First-principles data

formula & symmetry & system & functional & remark & result & experiment \\
\hline
HfN$_2$NbZr & R3m & - & PET-OMAD-S (machine-learned potential) & - & Voigt–Reuss–Hill shear modulus 101.8 GPa; Hill-averaged Young's modulus 263.4 GPa; C$_{11}$ 366.0 GPa; C$_{12}$ 114.8 GPa; C$_{13}$ 148.4 GPa; C$_{33}$ 356.7 GPa & - \\
Pb$_3$SnTe$_4$ & C2/m & - & PET-MAD-S 1.6 (machine-learned potential) & - & frequency of the lowest Γ-point optical mode (negative values denote imaginary frequencies) 28.84 cm^-1 & - \\
LaNaO$_6$Sn$_2$ & R3 & in the unit cell of NaLaTi$_2$O$_6$ & DFT (r2SCAN) & - & frequency of the lowest Γ-point optical mode (negative values denote imaginary frequencies) 27.51 cm^-1 & - \\
Br$_2$IIn$_2$Rb & I4/mmm & - & PET-MAD-S 1.6 (machine-learned potential) & - & cell volume per atom 41.0 A^3/atom & - \\
tetragonal K2MgSiTe4 & I-4, no. 82 & - & DFT-PBEsol & - & calculated density 3.731 g cm⁻³; average nearest-neighbor distance 2.814 angstrom; cell length a 8.027 angstrom; cell length c 8.855 angstrom; avg. NN distance at the K site (4 neighbors) 3.572 angstrom & - \\
InAl3N2As2 & P3m1 & at 5 GPa & DFT (r2SCAN) & - & calculated band gap 0.00 eV & - \\
HfMo$_2$N$_4$Nb & Pmm2 & - & hybrid DFT (HSE06) & - & calculated band gap 0.00 eV & - \\
SnGe & P63mc & -1% uniaxial strain along [0001] & HSEsol & - & calculated band gap 0.00 eV & - \\
AsLaNi & I4$_1$md & - & MACE-MPA-0 (machine-learned potential) & - & frequency of the lowest Γ-point optical mode (negative values denote imaginary frequencies) 71.69 cm^-1 & - \\
Cu2ZnGeTe4 & I-42m & - & MACE-MPA-0 (machine-learned potential) & without LO-TO splitting & ω$_{max}$(Γ) 199 cm^-1 & - \\
Co4N & Pm-3m & +2.4% biaxial strain in the (001) plane & SevenNet-l3i5 (machine-learned potential) & - & cell volume per atom 10.5 A^3/atom & - \\
Sc2Ti4O11 & C2/m & - & AM05 & doubtful: it includes the strain energy of another functional's geometry & formation energy from the elements -3.21 eV atom⁻¹ & - \\
HgO$_6$RuSr$_2$ & C2/m & in the unit cell of Sr$_2$RuZnO$_6$ & DFT-PBEsol & - & density of states N(E) averaged over approximately E$_F$ ± 0.2 eV 0.428 states/eV per atom; spin polarization around the Fermi energy 92.66 %; highest spin magnetic moment among all atomic sites 1.040 μB & - \\
C$_2$N$_2$TaV$_3$ & P3m1 & - & DFT-PBEsol & - & C$_{33}$ 643.3 GPa; C$_{44}$ 231.6 GPa; Hill-averaged Poisson ratio 0.242; longitudinal acoustic velocity (polycrystalline average) 8.299 km/s; isotropic aggregate V$_S$ 4.843 km/s; Θ$_D$ (elastic) 758.4 K & - \\
CoInSc$_2$ & P4/mmm & - & DFT-PBEsol & - & cell volume per atom 18.2 A^3/atom & - \\
Al$_2$Ga$_2$N$_3$P & P3m1 & under biaxial strain of +1.6% in the (0001) plane & HSE12s & - & density of states N(E) averaged over approximately E$_F$ ± 0.2 eV 0.016 states/eV per atom; strain energy per atom 6.829 meV/atom; half-trace of the in-plane stress tensor (compression negative) 5.273 GPa & - \\
GaN$_3$Sc$_2$ & P2$_1$/m & - & WC & doubtful: it includes the strain energy of another functional's geometry & formation energy from the elements -1.64 eV atom⁻¹ & - \\
AgMg$_4$Zn & Cmmm & - & rVV10 & - & density of states N(E) averaged over approximately E$_F$ ± 0.4 eV 0.346 states/eV per atom & - \\
chalcopyrite CuInSe$_2$ & - & - & DFT (r2SCAN) & - & C$_{44}$ 33.08 GPa; Hill-averaged Poisson ratio 0.333; longitudinal acoustic velocity (polycrystalline average) 4.029 km/s; isotropic aggregate V$_S$ 2.018 km/s; Θ$_D$ (elastic) 231.8 K & Poisson's ratio = 0.35 (polycrystal, 295 K, from pulse-echo speeds of sound), longitudinal speed of sound = 4.143 km/s (polycrystal, 295 K, ultrasonic pulse-echo), transverse speed of sound = 1.982 km/s (polycrystal, 295 K, ultrasonic pulse-echo), Debye temperature = 218 K (chalcopyrite) \\
Br$_6$Ca$_2$Pb & C2/m & under biaxial strain of -1.2% in the (001) plane & rVV10 & - & calculated band gap 3.25 eV & - \\
BeLiVO4 & I-4 & - & DFT (LDA) & - & bulk modulus B 65 GPa & - \\
In2BC2 & I4/mmm & - & MS-B86bl & - & density of states N(E) averaged over approximately E$_F$ ± 0.2 eV 0.150 states/eV per atom & - \\
S & C222$_1$ & under biaxial strain of +1.5% in the (001) plane & rev-vdW-DF2 & - & cell volume per atom 24.5 A^3/atom & unstrained S (Fddd): volume = 25.78 Å³/atom (diffraction) \\
C$_8$Hf$_3$Si$_5$ & P3m1 & - & DFT-PBEsol & - & electron effective mass m* 0.62 m0 & - \\
As$_2$CaO$_6$ & P$\bar{3}$1m & - & DFT (r2SCAN) & - & average ε$_∞$ 3.349; directionally averaged long-wavelength refractive index 1.830; birefringence (n$_e$ − n$_o$) -0.171 & refractive index = 1.635 (at 589 nm, greatest principal value) \\
C$_7$Ge$_5$Ti$_2$ & R3m & - & DFT-PBEsol & without LO-TO splitting & ω$_{max}$(Γ) 761 cm^-1 & - \\
Br$_5$CaClV & P1 & - & PBEsol+DMFT & - & max. long-lived d moment (PM state) 1.127 μB; largest instantaneous d-electron local moment 1.756 μB & - \\
La$_4$O$_9$Sr$_3$ & R32 & - & DFT-PBEsol & - & electron effective mass m* 0.50 m0 & - \\
ordered In$_{0.6}$Al$_{0.4}$P$_{0.2}$Sb$_{0.8}$ & R3m & - & MS0 & doubtful: it includes the strain energy of another functional's geometry & formation energy from the elements -0.20 eV atom⁻¹ & - \\
BaCa$_2$I$_6$ & R$\bar{3}$m & - & rVV10 & - & bulk modulus B 15 GPa & - \\
ordered RbCl$_{0.25}$Br$_{0.75}$ & Pm$\bar{3}$m & +2.4% [110] uniaxial strain, lateral dimensions fixed & PET-MAD-S 1.6+D3(BJ) (machine-learned potential) & without LO-TO splitting & ω$_{max}$(Γ) 107 cm^-1 & - \\
Nb$_2$PtTa$_2$ & Cm & +3.6% uniaxial deformation along [010] & DFT-PBEsol & - & frequency of the lowest Γ-point optical mode (negative values denote imaginary frequencies) 97.99 cm^-1 & - \\